First-principles data

| crystal | space group | system | method | remark | result | measured |
|---|---|---|---|---|---|---|
| Ba2HFI2 | P-4m2, no. 115 | at the lattice parameters of Ba2HFBr2 | DD-r²SCANH | - | calculated band gap Eg 5.23 eV | - |
| In3GaAl2N6 | P3m1, no. 156 | -2.4% (0001) biaxial strain | DFT-HSE06 | - | frequency of the lowest Γ-point optical mode (negative values denote imaginary frequencies) 53.74 1/cm | - |
| VSi4C5 | P3m1, no. 156 | - | PET-OMat-S (machine-learned potential) | - | shear modulus (VRH average) 126.8 GPa; E_VRH 314.7 GPa; elastic stiffness constant C11 423.6 GPa; elastic stiffness constant C12 104.0 GPa; elastic stiffness constant C13 78.60 GPa; elastic stiffness constant C33 454.1 GPa | - |
| LuRu2 | Fd-3m, no. 227 | - | DFT-HSE06 | - | DOS within ~0.2 eV of EF 0.576 states/eV per atom | - |
| Ga5N2AsSb2 | R3m, no. 160 | - | HISS | - | calculated band gap Eg 0.00 eV | - |
| InAl3Ga2N6 | Cm, no. 8 | - | DFT-HSE06 | - | calculated band gap Eg 3.75 eV | - |
| MgZn3S2Se2 | R3m, no. 160 | uniaxial [0001] strain of -1% | DFT-r2SCAN | - | lattice parameter a 3.956 Å; unit-cell parameter c 38.59 Å; ρ 4.213 g/cm^3; avg. NN distance rNN 2.395 Å; shortest center-to-vertex distance in the S coordination polyhedron 2.325 Å; d_max from S to its first coordination shell 2.439 Å | - |
| Bi2Ti4O11 | C2/m | -1% biaxial strain in the (001) plane | DFT-r2SCAN | without LO-TO splitting | highest Γ-point phonon frequency 902 1/cm | - |
| W2MoSiC4 | P3m1, no. 156 | - | DFT-r2SCAN | - | lattice parameter a 3.128 Å; unit-cell parameter c 11.44 Å; ρ 9.244 g/cm^3; avg. NN distance rNN 1.961 Å | - |
| c-boron nitride | - | uniaxial [001] strain of +1.2% | non-SCC DFTB (tight binding) | - | frequency of the lowest Γ-point optical mode (negative values denote imaginary frequencies) 840.3 1/cm | - |
| Ta2W2Nb | I4mm, no. 107 | - | DFT (LDA) | - | DOS within ~0.2 eV of EF 0.858 states/eV per atom | - |
| tetragonal yttrium dicarbide | I4/mmm, no. 139 | -1% (001) biaxial strain | DFT-r2SCAN | - | strain component in the direction normal to (001) 0.115 % | - |
| Sr2CaAl | P4mm | - | DFT-PBEsol | - | frequency of the lowest Γ-point optical mode (negative values denote imaginary frequencies) 59.92 1/cm | - |
| YCuSe2 | P2/m, no. 10 | - | DFT-r2SCAN | - | formation enthalpy -1.44 eV/atom | - |
| NiAgTe | F-43m, no. 216 | - | PET-OMat-S (machine-learned potential) | - | formation enthalpy -0.05 eV/atom | - |
| TiRh5 | Cmmm, no. 65 | - | DFT-r2SCAN | without LO-TO splitting | highest Γ-point phonon frequency 257 1/cm | - |
| CBrN | Pmmn | at 4 GPa | HSE06+D3 | - | d_max from N to its first coordination shell 1.155 Å; ΔV/V0 -25.00 % | - |
| Pt5Al | P4/mmm, no. 123 | - | MS1 | - | mean atomic volume 14.5 A^3/atom | - |
| In5PAs2Sb2 | C2/m, no. 12 | +4.5% [001]/[010] shear strain | DFT-PBEsol | - | frequency of the lowest Γ-point optical mode (negative values denote imaginary frequencies) 34.91 1/cm | - |
| MgSc3O | Pm-3m, no. 221 | +3% [110]/[001] shear strain | DFT-HSE06 | - | DOS within ~0.2 eV of EF 0.429 states/eV per atom; elastic strain energy 4.248 meV atom⁻¹; shearing stress (τ) 2.521 GPa | - |
| Mg2HgZnTe4 | Pmm2, no. 25 | -0.8% (100) biaxial strain | DFT-PBEsol | - | calculated lowest direct band-gap energy E_dir 1.007 eV | - |
| PtCoO2 | R-3m, no. 166 | at a pressure of 15 GPa | HSE12s | - | calculated band gap Eg 0.00 eV | PtCoO2 (delafossite 3R, R-3m) at ambient pressure: band gap 0 eV (metallic, no gap) |
| D019 Mn3Ge | - | - | DFT-r2SCAN | - | DOS within ~0.2 eV of EF 0.725 states/eV per atom; electron spin polarization in an energy window around EF -26.16 %; highest spin magnetic moment among all atomic sites 3.565 μB | ordered moment 2.4 μB (D0_19, for Mn, 77 K, composition Mn3.4Ge) |
| AgSc2AsSe2 | I-4m2 | - | DFT (LDA) | - | formation enthalpy -0.88 eV/atom | - |